Computed values

According to PBEsol, WAl₁₂(001) [Im3̄] (7.6 Å thin film) has an electron work function of 3.91 eV.
At the HSE06@PBE level, the (110) surface of chalcopyrite ZnSnP2 [I-42d] (4.0 Å film) shows an IP of 5.83 eV. As measured, ZnSnP2 (I-42d) has an ionisation energy of 5.2 eV.
At the PBEsol level, neutral V_Al (next to 2 Al and 1 Cu) in Hf₂CuAl₃ [Cm] (36-atom supercell) shows a D(E) averaged from about 0.4 eV below to about 0.4 eV above E_F of 0.460 states/eV per atom.
At the PBEsol level, Rb₄AlGa₃O₈ [P4̄m2] (remark: doubtful: the cell and its end members may not have kept one structure) shows a ΔH_mix relative to RbAlO₂ (Fd3̄m) and RbGaO₂ (Fd3̄m) of -0.640 meV/atom.
At the rSCAN level, zinc blende gallium phosphide(110) [F4̄3m] (17.3 Å thin film) shows an IP of 5.64 eV. As measured, the (110) surface of GaP (F-43m) has an ionisation energy of 6.01 eV ((110) face).
According to MACE-MPA-0 (machine-learned potential), Ni₂SiGe [Pmc2₁] (remark: without LO-TO splitting) has a top zone-centre optical mode of 342 cm⁻¹.
According to PBE, W₃Mo₂Si₁₀ [Fmmm] has a lattice constant a of 4.561 Å, a b-axis lattice constant of 7.869 Å, a c of 22.80 Å, a density of 8.311 g/cm^3, an average nearest-neighbor distance ⟨d_NN⟩ of 2.607 Å and a shortest interatomic distance of 2.597 Å.
At the PBE level, Sn substituting for Tl in Tl [P63/mmc] (under -1% of biaxial strain in the (0001) plane, 1 in 36) shows an energy of substitution of 0.08 eV.